compound & space group & system & functional & remark & result & lab value \\
\hline
delafossite InAgO2 & R-3m & -1.2% biaxial strain in the (10-10) plane & PBEsol & - & lowest optical phonon at the zone centre (negative if imaginary) 82.98 cm⁻¹ & - \\
delta′-NbN & - & -3% biaxial strain in the (11-20) plane & r2SCAN & - & calculated band gap 0.0 eV & unstrained NbN (phase not stated): band gap 0 eV (a metal, no gap) \\
high quartz (SiO2) & - & -1.5% biaxial strain in the (10-10) plane & PBEsol & without LO-TO splitting & highest zone-center phonon 1201 cm⁻¹ & unstrained SiO2 (P42/mnm): highest zone-centre phonon 966.2 cm⁻¹ (Raman) \\
ZnCd5S5Se & P3m1 & - & PET-OMAD-S (machine-learned potential) & without LO-TO splitting & highest zone-center phonon 317 cm⁻¹ & - \\
ZnCdMgO3 & Cm & +2% uniaxial strain along [001] & LDA & - & calculated smallest direct gap 0.706 eV & - \\
HfN & P63mc & - & vdW-DF-cx & doubtful & mean Fermi velocity 4.124 10⁵ m/s & - \\
PbHfBa2O6 & P4/mmm & on the lattice of Ba2TiPbO6 & PBE & - & mean distance to the nearest neighbour 2.248 Å; mean distance from the Hf site to its 6 nearest neighbours 2.076 Å & - \\
NiBr2 & R-3m & - & rev-vdW-DF2 & - & volume 23 Å³ per atom & volume 24.21 Å³/atom (diffraction) \\
NiCoMn2 & Pmmm & +2.4% biaxial strain in the (010) plane, other dimensions held & PBE & - & mean distance to the nearest neighbour 2.526 Å; shortest distance from Co to its first shell of neighbours 2.517 Å; longest distance from Co to its first shell of neighbours 2.575 Å & - \\
ordered EuS0.5Te0.5 & P4/mmm & - & PBE & without LO-TO splitting & highest zone-center phonon 152 cm⁻¹ & - \\
GaIn2PSb2 & I-4m2 & +1% uniaxial strain along [001] & revTPSS & - & energy relative to the unstrained cell 0.316 meV/atom; uniaxial stress, positive in tension 0.482 GPa & - \\
SnZnO2 & P4mm & - & PBEsol+D3 & - & hole mass (harmonic mean over directions) 0.946 m_e & - \\
ZnMnOS & P3m1 & -2.25% uniaxial strain along [0001] & HSE03 & - & magnetic moment 1.2 μB per atom & - \\
ordered TiSe0.5S0.5 & Pmm2 & - & r2SCAN & - & calculated band gap 0.0 eV & - \\
Hf2SrBaO6 & Cmmm & - & PBEsol & doubtful & formation energy -3.5 eV per atom & - \\
Ni3PdGeSi3 & Pm & - & PBE & - & lattice constant a 5.366 Å; lattice constant b 3.394 Å; lattice constant c 5.861 Å; density 6.834 g/cm³; mean distance to the nearest neighbour 2.344 Å; β of the conventional cell 90.34 ° & - \\
AlW & Cmmm & - & PBEsol & - & density of states within about 0.2 eV of the Fermi level 0.470 states/eV per atom; mean Fermi velocity 7.236 10⁵ m/s & - \\
Zn2SiO4 phase II & - & - & PBE & - & volume 12 Å³ per atom & Zn2SiO4 (R-3): volume 12.46 Å³/atom (diffraction) \\
zinc-blende Si0.5Ge0.5 & - & - & HSEsol & - & calculated smallest direct gap 2.455 eV & - \\
Au4Cr & I4/m & +1% uniaxial strain along [100], other dimensions held & PBE & - & density of states within about 0.2 eV of the Fermi level 0.493 states/eV per atom; spin polarisation near the Fermi level 27.99 %; largest spin moment on one atom 3.578 μB; energy relative to the unstrained cell 0.712 meV/atom; uniaxial stress, positive in tension 1.575 GPa & unstrained Au4Cr (Au4X structure, I4/m): ordered moment 3.2 μB (for Cr, literature magnetic measurement) \\
LaSc2S4Br & P4/mmm & - & PBEsol & - & lattice constant a 4.771 Å; lattice constant c 10.04 Å; density 3.175 g/cm³; mean distance to the nearest neighbour 2.557 Å; shortest distance from Br to its first shell of neighbours 2.581 Å; longest distance from Br to its first shell of neighbours 2.581 Å & - \\
MoCrN2 & P-3m1 & -0.75% biaxial strain in the (11-20) plane & MACE-MPA-0 (machine-learned potential) & - & energy relative to the unstrained cell 2.391 meV/atom; mean in-plane stress, positive in tension -5.532 GPa & - \\
Au2MgC2 & P-3m1 & - & PBE & - & density of states within about 0.2 eV of the Fermi level 0.544 states/eV per atom & - \\
TaLi2AsO6 & R3 & +2.4% biaxial strain in the (0001) plane & PBE & - & volume 10 Å³ per atom & - \\